Computed values

When MgZnTe2 (R-3m) is calculated with PBE, the volume is 25 Å³/atom. When α-BeSO4 is calculated with GW (G₀W₀@PBE), the theoretical smallest direct gap is 10.52 eV. We ran PBE on a sheet of InS (εyy = +1.5%, other strain components zero, y in-plane and ⊥ shortest lattice vector) and found that its energy relative to the unstrained cell is 1.265 meV/atom and its uniaxial stress, positive in tension is 0.837 N/m. When Ge3As4 (P6_3, no. 173) is calculated with rSCAN (remark: doubtful: it includes the strain energy of another functional's geometry), the energy relative to the P63/m structure is -34.27 meV/atom. We ran HSE06@PBE on a sheet of BeAl2S4 and found that its theoretical smallest direct gap is 3.037 eV. When HfRhSi (P-62m, no. 189) (keeping the HfRhGe lattice) is calculated with r²SCAN, the theoretical band gap is 0.0 eV. When PbF2 (P4_12_12, no. 92) is calculated with HSE06@PBE, the theoretical band gap is 5.4 eV. In experiments on PbF2 (cubic, Fm-3m), the band gap is 5.0 eV. When 2H-WTe2 ((0001)-plane biaxial strain: -1.5%) is calculated with rev-vdW-DF2, the theoretical band gap is 0.7 eV. Experimentally, WTe2 (1T', 6-layer polytype) has a band gap of 0.06 eV (quantum spin Hall monolayer on bilayer graphene/6H-SiC, ARPES). We ran rev-vdW-DF2 on NbSnS2Se2 (P3m1, no. 156) ((0001)-plane biaxial strain: +0.8%) and found that its density of states within about 0.2 eV of the Fermi level is 0.436 states/eV per atom, its energy relative to the unstrained cell is 1.319 meV/atom and its mean in-plane stress, positive in tension is 1.176 GPa. We ran WC on CoPtNi6 (Fm-3m, no. 225) (remark: doubtful: it includes the strain energy of another functional's geometry) and found that its energy of formation is 0.0 eV/atom. We ran PBE on L12 Ni3Mn (Pm-3m, no. 221) and found that its density of states within about 0.2 eV of the Fermi level is 1.023 states/eV per atom, its spin polarisation near the Fermi level is 5.68 % and its largest spin moment on one atom is 3.118 μB. In the lab, it shows an ordered moment of 3.2 μB (for Mn, ordered alloy). We ran PBEsol on TeSe5 (P1, no. 1) (remark: without LO-TO splitting) and found that its top optical phonon is 205 cm-1. When Ag3Cu3Sn2 (Pm) (-1% uniaxial strain along [001]) is calculated with PBE, the lattice constant a is 5.114 Å, the lattice constant b is 4.622 Å, the lattice constant c is 5.768 Å, the density is 9.156 g/cm³, the mean distance to the nearest neighbour is 2.783 Å and the shortest distance from Ag to its first shell of neighbours is 2.736 Å. We ran PBEsol on Sn2Pb3CGe4 (Imm2, no. 44) and found that its density of states within about 0.2 eV of the Fermi level is 0.182 states/eV per atom. We ran MACE-MPA-0 (machine-learned potential) on AlPO4 (I-4, no. 82) (under uniaxial strain of +2.4% in the [110] direction, other dimensions fixed) and found that its energy relative to the unstrained cell is 1.395 meV/atom and its uniaxial stress, positive in tension is 1.147 GPa. When Cu7Al (R-3m, no. 166) ((11-20)-plane biaxial strain: -2.4%) is calculated with r2SCAN+rVV10, the density of states within about 0.2 eV of the Fermi level is 0.279 states/eV per atom. We ran PBEsol on SiGe2C (P-4m2) (+1% uniaxial strain along [100]) and found that its lattice constant c is 5.145 Å, its density is 4.666 g/cm³, its mean distance to the nearest neighbour is 2.149 Å, its shortest distance from Ge to its first shell of neighbours is 2.084 Å, its longest distance from Ge to its first shell of neighbours is 2.333 Å and its mean transverse strain is -0.240 %. When TiSn2S3Se3 (P3m1) (+1.6% biaxial strain in the (0001) plane) is calculated with PET-OMat-S+D3(BJ) (machine-learned potential), the volume is 23 Å³/atom. We ran MS2 on rock-salt AgF (Fm-3m) and found that its volume is 15 Å³/atom. In experiments on it, the volume is 14.89 Å³/atom (diffraction). We ran PET-OMat-S (machine-learned potential) on HfZr2Ti2N5 (Immm, no. 71) and found that its bulk modulus is 251 GPa. When CrTiCN (Pm, no. 6) is calculated with r²SCAN, the volume is 9 Å³/atom. When TiSSe (P-3m1, no. 164) (-2% uniaxial deformation along [1-100]) is calculated with PBE+D3(BJ), the volume is 19 Å³/atom. When Ag5FBr4 (I4/mmm, no. 139) is calculated with GFN1-xTB (tight binding), the volume is 25 Å³/atom. When vacancy-ordered double perovskite Cs2SnCl6 is calculated with LDA, the theoretical smallest direct gap is 2.429 eV. When it is measured, the band gap is 3.9 eV (vacancy-ordered double perovskite). When HfTiSi4 (Amm2, no. 38) ((001)-plane biaxial strain: +3%) is calculated with PET-OMat-S (machine-learned potential), the volume is 16 Å³/atom. We ran r²SCAN on Cd3P2 (Ia-3, no. 206) and found that its mean electron mass is 0.05 m_e. When Cd3P2 (P42/nmc) is measured, the electron mass is 0.0487 m_e (single crystal, 1.1e+18 carriers per cm³, density-of-states). When CdZnSi (P-6m2, no. 187) (at 8 gigapascals) is calculated with LDA, the theoretical band gap is 0.0 eV. When NaCl-type MgTe ((001)-plane biaxial strain: +1%) is calculated with PBE, the energy relative to the unstrained cell is 1.682 meV/atom and the mean in-plane stress, positive in tension is 0.955 GPa. When TiWN (P3m1) (on the lattice of TiWC) is calculated with r²SCAN, the density of states within about 0.2 eV of the Fermi level is 0.457 states/eV per atom and the mean Fermi velocity is 5.176 10⁵ m/s. When HfZr2TiSe8 (P2/m, no. 10) ((100)-plane biaxial strain: +0.5%) is calculated with r2SCAN+D3(BJ), the energy relative to the unstrained cell is 0.479 meV/atom and the mean in-plane stress, positive in tension is 0.706 GPa. When MgAu3 (Cmmm, no. 65) is calculated with PBE, the theoretical band gap is 0.0 eV. When Ba2SrTi3O9 (P-3m1, no. 164) (under uniaxial strain of -3% in the [11-20] direction, other dimensions fixed) is calculated with vdW-DF2, the hole mass (harmonic mean over directions) is 1.200 m_e.